Simulation summary

When Zr<sub>4</sub>Fe<sub>4</sub>Ge<sub>7</sub> [I4/mmm] is calculated with r²SCAN, the bulk modulus is 135 GPa. We ran r2SCAN+rVV10 on Hf<sub>2</sub>ZrN<sub>4</sub> [Cmcm] and found that its calculated band gap is 0.21 eV. We ran r²SCAN on FeMo<sub>3</sub>S<sub>4</sub> [P-1] and found that its volume is 17.0 Å³/atom. In the lab, it shows a volume of 16.79 Å³/atom (diffraction). When Fe<sub>3</sub>Ge<sub>2</sub> [R-3m] (double counting: fixed, bands: pbesol, kelvin: 600) is calculated with PBEsol+DMFT at 600 K with a fixed double counting, paramagnetic, the paramagnet's gap by DMFT is 0.0 eV, the mass enhancement by DMFT is 3.40, the electronic heat capacity coefficient γ by DMFT, per formula unit is 103.6 mJ/(mol K²), the paramagnet's largest lasting local moment along one axis by DMFT is 1.40 μB and the largest instantaneous local moment along one axis by DMFT is 2.13 μB.